Computed values

formula & symmetry & system & theory & result & experiment \\
\hline
Al$_3$Co$_4$Nb & I4/mmm, no. 139 & - & PBEsol & ΔE$_f$ -0.5 eV per atom & - \\
ordered Cd$_{0.4}$Hg$_{0.6}$S$_{0.6}$Se$_{0.4}$ & Imm2, no. 44 & - & PBEsol & V/N 27 A^3/atom & - \\
Ta$_4$SrO$_{11}$ & P6$_3$22, no. 182 & -1% axial strain in the [1$\bar{1}$00] direction & MACE-MPA-0 (machine-learned potential) & V/N 13 A^3/atom & unstrained Ta4SrO11 (P6322): volume 13.05 Å³/atom (295 K, diffraction) \\
Ga$_2$InNSb$_2$ & Cm, no. 8 & - & PET-OMat-S (machine-learned potential) & lowest Γ-point phonon frequency excluding acoustic modes (imaginary reported as negative) 44.76 cm^-1 & - \\